Calculated properties

| Crystal | Space group | Case | Method | Remark | Result | experimental value |
|---|---|---|---|---|---|---|
| monoclinic Ga1 In3 S1 Se3 | Pm, monoclinic | 2D slab, 1 layer | PBE+D3(BJ) | doubtful | E_vac − E_VBM 5.90 eV | - |
| KMgBi | P4/nmm | - | GLLB-SC | - | computed energy gap 1.68 eV | band gap = 0.02 eV (single crystal, 5.2 K, scanning tunnelling spectroscopy) |
| monoclinic Ge1 Ni1 Pd3 Si3 | Pm, monoclinic | - | DFT (PBEsol) | - | D(E) averaged from about 0.4 eV below to about 0.4 eV above EF 0.287 states/eV per atom; energy relative to the composition-weighted average of Ni4GeSi3 and Pd4GeSi3 in their Pm forms 19.27 meV atom⁻¹ | - |
| Se2 W1 | - | 2D slab | r2SCAN meta-GGA | - | E_vac − E_VBM 5.33 eV | - |
| MoSeTe | R3m | sheet, 5 layers | DFT-LDA | doubtful | work function φ 3.69 eV | - |
| Mo2S3Se | C2/m | - | DFT-LDA | - | formation energy -1.00 eV per atom | - |
| Ta2NbC3 | I4/mmm | - | DFT (PBE) | - | D(E) averaged from about 0.2 eV below to about 0.2 eV above EF 0.277 states/eV per atom | - |
| rhombohedral N2 Zr3 (0001) | R-3c, rhombohedral | 5.2 Å film | DFT (PBE) | - | D(E) averaged from about 0.2 eV below to about 0.2 eV above EF 1.073 states/eV per atom | - |